First-principles data

trigonal PbSi<sub>2</sub>C<sub>2</sub>Sn (space group P3m1, trigonal), lattice fixed to that of GeSi<sub>2</sub>C<sub>2</sub>Sn; PBEsol; N(E) within ~0.2 eV of E<sub>F</sub> 0.261 states/eV per atom
orthorhombic ordered Sb<sub>2</sub>Se<sub>1.5</sub>Te<sub>1.5</sub> (space group Pmn2<sub>1</sub>, orthorhombic), -0.5% equibiaxial strain in (010); HSE06@PBE; theoretical direct band gap 0.738 eV
cubic LiMg<sub>2</sub>Zn (space group Fm-3m, cubic); PBE; elastic tensor component C<sub>44</sub> 48.99 GPa; polycrystalline Poisson's ratio ν (Hill average) 0.196; longitudinal acoustic velocity (polycrystalline average) 5.469 km/s; S-wave velocity of the polycrystalline material 3.364 km/s; Debye temperature from elastic constants 420.4 K
HfZr3N4 (space group P4/mmm), +1.2% biaxial strain in the (001) plane; RPBE; DOS(E<sub>F</sub>) 0.315 states/eV per atom
tetragonal ordered Na<sub>0.8</sub>Li<sub>0.2</sub>Br (space group I4/mmm, tetragonal), uniaxial [001] strain of +0.5%; PBE; ΔE vs. the undeformed cell 0.069 meV per atom; applied uniaxial stress (σ > 0 for tension) 0.167 GPa
InGaPSb (space group Pmm2), -2.4% biaxial strain in the (001) plane, other dimensions held; CHGNet 0.3.0 (machine-learned potential) (remark: doubtful: it relaxed to a cell whose proportions differ from the given one's by over 8%; without LO-TO splitting); top zone-centre optical mode 242 cm^-1
GeSb<sub>2</sub>Te<sub>4</sub>, 2D form; HSE06@PBE; theoretical band gap 0.7 eV
hexagonal Ti<sub>2</sub>Al<sub>3</sub>C<sub>4</sub> (space group P6<sub>3</sub>/mmc, hexagonal), lattice fixed to that of Zr<sub>2</sub>Al<sub>3</sub>C<sub>4</sub>; LAK; N(E) within ~0.4 eV of E<sub>F</sub> 0.176 states/eV per atom
TiNbCu4 (space group Amm2), +1% biaxial strain in the (001) plane; PET-OMat-S (machine-learned potential); V/N 14 Å³ per atom
orthorhombic TiGeO<sub>4</sub> (space group Pnc2, orthorhombic), lattice fixed to that of SnGeO<sub>4</sub>; SCAN (remark: doubtful); directionally averaged hole effective mass (harmonic mean) 2.036 m_e
bct Sn (space group I4/mmm, tetragonal); PET-OMat-S (machine-learned potential) (remark: doubtful: it relaxed to a cell whose proportions differ from the given one's by over 8%); V/N 28 Å³ per atom; vs experiment: volume = 29.51 Å³/atom (diffraction)
BaSrCrBiSe6 (space group F-43m); PBE; N(E) within ~0.2 eV of E<sub>F</sub> 0.881 states/eV per atom; spin polarization P close to the Fermi level 45.74 %; max. atomic spin moment m<sub>s</sub> 2.577 μ_B